Computed values

PBEsol gives a film with its surfaces parallel to the (100) planes of YFe$_{4}$Ge$_{2}$ (about 7 Å thick) an a-axis length of 3.741 Å, a lattice constant b of 7.130 Å, an average nearest-neighbor distance of 2.365 Å and a separation of the outermost nuclei along the surface normal of 6.873 Å.

r2SCAN gives Zr$_{8}$C$_{5}$N$_{3}$ (R$\bar{3}$m) an a-axis length of 6.599 Å and a c lattice constant of 16.16 Å.

r2SCAN predicts that Ba$_{2}$Pd$_{6}$BSb (C2/m) has an a-axis length of 10.55 Å, a lattice constant b of 6.089 Å and a c lattice constant of 7.323 Å.

r2SCAN gives the O$_{N}$ defect (site 3 of 4) in CaMg$_{2}$Al$_{2}$N$_{4}$ (Cm) (8.33% O) an a-axis length of 11.36 Å, a lattice constant b of 3.261 Å, a c lattice constant of 8.023 Å, a mean distance between the dopant and its 4 nearest neighbours of 2.034 Å and a ΔV$_{atom}$/V$_{atom}$ of 0.916 %.

HSE06 gives Th$_{2}$NAsO (P3m1) an a-axis length of 4.043 Å and a c lattice constant of 6.969 Å.

PBEsol gives the Fe$_{V}$ defect (site 3 of 5) in V$_{11}$Ru (C2/m) (1 in 22) an a-axis length of 7.218 Å, a lattice constant b of 12.44 Å, a c lattice constant of 4.171 Å, a mean distance between the dopant and its 8 nearest neighbours of 2.527 Å and a ΔV$_{atom}$/V$_{atom}$ of -1.210 %.

r2SCAN predicts that the Sn$_{Sb}$ defect in Ca$_{3}$NSb (P6$_{3}$/mmc) (1 in 6) has an a-axis length of 6.877 Å, a c lattice constant of 5.906 Å, a mean distance between the dopant and its 12 nearest neighbours of 3.528 Å and a ΔV$_{atom}$/V$_{atom}$ of -0.284 %.

r2SCAN gives the Mo$_{Zr}$ defect (next to 2 In and 10 Zr) in Zr$_{5}$In (P$\bar{6}$2m) (1 in 30) an a-axis length of 5.517 Å, a c lattice constant of 5.162 Å, a mean distance between the dopant and its 12 nearest neighbours of 3.113 Å and a ΔV$_{atom}$/V$_{atom}$ of -1.098 %.

r2SCAN gives CdHg$_{3}$SeTe$_{3}$ (R3m) an a-axis length of 9.143 Å and a c lattice constant of 11.23 Å.

r2SCAN predicts that the S$_{P}$ defect in Mg$_{2}$Sn$_{2}$PAs$_{3}$ (C2) (1 in 4) has an a-axis length of 13.43 Å, a lattice constant b of 6.018 Å, a c lattice constant of 6.046 Å, a mean distance between the dopant and its 4 nearest neighbours of 2.593 Å and a ΔV$_{atom}$/V$_{atom}$ of 0.459 %.

r2SCAN gives the Pd$_{In}$ defect in antiperovskite Sc$_{3}$InN (14.3% Pd) an a-axis length of 4.453 Å, a mean distance between the dopant and its 12 nearest neighbours of 3.084 Å and a ΔV$_{atom}$/V$_{atom}$ of -0.686 %.

r2SCAN predicts that Ge substituting for C (next to 3 Hf and 3 Ti) in Hf5Ti2C3N4 (R3m) (11.1% Ge) has an a-axis length of 3.216 Å, a c lattice constant of 54.70 Å, a mean distance between the dopant and its 6 nearest neighbours of 2.456 Å and a ΔV$_{atom}$/V$_{atom}$ of 2.522 %.

r2SCAN gives Ca substituting for Ba in BaSn2Ge2 (I4/mmm) (1 in 5) an a-axis length of 5.114 Å, a c lattice constant of 10.76 Å, a mean distance between the dopant and its 16 nearest neighbours of 3.747 Å and a ΔV$_{atom}$/V$_{atom}$ of -1.604 %.

r2SCAN predicts that MgAg$_{5}$Bi$_{2}$Se$_{8}$ (I$\bar{4}$m2) (far pair) has an a-axis length of 8.642 Å, a c lattice constant of 24.45 Å and a closest separation of the Mg atom pair of 7.486 Å.

r2SCAN predicts that Bi substituting for S (site 4 of 5) in MgZn7S5Te3 (Cm) (1 in 10) has an a-axis length of 27.40 Å, a lattice constant b of 4.082 Å, a c lattice constant of 7.062 Å, a mean distance between the dopant and its 4 nearest neighbours of 2.658 Å and a ΔV$_{atom}$/V$_{atom}$ of 2.830 %.

PBEsol predicts that MgNi$_{4}$O$_{8}$ (R$\bar{3}$m) has an a-axis length of 5.644 Å and a c lattice constant of 14.59 Å.

PBEsol gives CsNdHgSe$_{3}$ (Cmcm) an a-axis length of 4.318 Å, a lattice constant b of 15.82 Å and a c lattice constant of 11.11 Å. In the lab, it shows a = 4.32, b = 15.777, c = 11.198 Å (153 K, diffraction, on the paper's own axes).

HSE06 predicts that the Te$_{Hf}$ defect in tetragonal perovskite strontium hafnate (25% Te) (remark: doubtful: the cell's symmetry or starting geometry may have kept it from a lower structure) has an a-axis length of 5.781 Å, a c lattice constant of 8.360 Å, a mean distance between the dopant and its 6 nearest neighbours of 2.147 Å and a ΔV$_{atom}$/V$_{atom}$ of 2.106 %.

r2SCAN gives the Se$_{Te}$ defect in RbSbTe$_{2}$ (R$\bar{3}$m) (1 in 14) an a-axis length of 4.490 Å, a c lattice constant of 25.60 Å, a mean distance between the dopant and its 3 nearest neighbours of 2.958 Å and a ΔV$_{atom}$/V$_{atom}$ of -1.284 %.

PBEsol gives the N$_{P}$ defect (site 1 of 2) in SrV$_{2}$P$_{4}$O$_{14}$ (P$\bar{1}$) (1 in 8) an a-axis length of 4.766 Å, a lattice constant b of 7.107 Å, a c lattice constant of 7.747 Å, a mean distance between the dopant and its 4 nearest neighbours of 1.540 Å and a ΔV$_{atom}$/V$_{atom}$ of -1.583 %.

r2SCAN gives the Mn$_{Cu}$ defect in LaCu$_{2}$Zn$_{2}$ (I4/mmm) (1 in 10) an a-axis length of 4.193 Å, a c lattice constant of 10.42 Å, a mean distance between the dopant and its 5 nearest neighbours of 2.583 Å and a ΔV$_{atom}$/V$_{atom}$ of 1.225 %.

r2SCAN gives InGa$_{4}$AlP$_{6}$ (Pmm2) an a-axis length of 3.904 Å, a lattice constant b of 3.907 Å and a c lattice constant of 16.64 Å.

r2SCAN gives the Ga$_{Li}$ defect in Li$_{3}$BaNb$_{4}$O$_{12}$ (Im$\bar{3}$) (1 in 6) an a-axis length of 7.800 Å, a mean distance between the dopant and its 4 nearest neighbours of 2.425 Å and a ΔV$_{atom}$/V$_{atom}$ of 3.114 %.

r2SCAN predicts that NiAlGe (F-43m) has an a-axis length of 5.590 Å, a mass per unit volume of 6.019 g/cm³, an average nearest-neighbor distance of 2.421 Å and a smallest interatomic separation of 2.421 Å.

r2SCAN predicts that Ba3LaS4 (P2/c) has an a-axis length of 7.701 Å, a lattice constant b of 8.869 Å and a c lattice constant of 7.641 Å.

r2SCAN gives TaPd$_{5}$Al$_{4}$ (P4/mmm) an a-axis length of 2.969 Å, a c lattice constant of 16.52 Å, a mass per unit volume of 9.361 g/cm³, an average nearest-neighbor distance of 2.644 Å and a smallest interatomic separation of 2.600 Å.

r2SCAN gives PdNi$_{5}$ (P$\bar{3}$m1) an a-axis length of 2.545 Å, a c lattice constant of 12.22 Å, a mass per unit volume of 9.683 g/cm³, an average nearest-neighbor distance of 2.459 Å and a smallest interatomic separation of 2.438 Å.

r2SCAN predicts that Fe substituting for Zn in ZnO2 (Pa-3) (6.25% Fe) has an a-axis length of 4.874 Å, a mean distance between the dopant and its 6 nearest neighbours of 2.081 Å and a ΔV$_{atom}$/V$_{atom}$ of 0.086 %.

PBEsol gives SrMgZn$_{2}$Ge$_{2}$ (P$\bar{3}$m1) an a-axis length of 4.285 Å and a c lattice constant of 7.611 Å.

r2SCAN predicts that the Mn$_{Co}$ defect in Ta$_{2}$CoSi$_{2}$ (C2/m) (1 in 6) has an a-axis length of 9.583 Å, a lattice constant b of 3.685 Å, a c lattice constant of 9.018 Å, a mean distance between the dopant and its 4 nearest neighbours of 2.245 Å and a ΔV$_{atom}$/V$_{atom}$ of 0.390 %.

r2SCAN predicts that the Ta$_{Nb}$ defect (6-fold site) in NbSeO$_{5}$ (P1) (1 in 4) has an a-axis length of 5.212 Å, a lattice constant b of 5.718 Å, a c lattice constant of 7.394 Å, a mean distance between the dopant and its 6 nearest neighbours of 1.984 Å and a ΔV$_{atom}$/V$_{atom}$ of -0.134 %.

r²SCAN+D3(BJ) gives substitutional vanadium on the Pt site (next to 5 S and 1 Se) in Pt$_{4}$S$_{3}$Se$_{3}$Te$_{2}$ (P1) (1 in 8) an a-axis length of 3.743 Å, a lattice constant b of 6.475 Å, a c lattice constant of 10.89 Å, a mean distance between the dopant and its 6 nearest neighbours of 2.498 Å and a ΔV$_{atom}$/V$_{atom}$ of -0.827 %.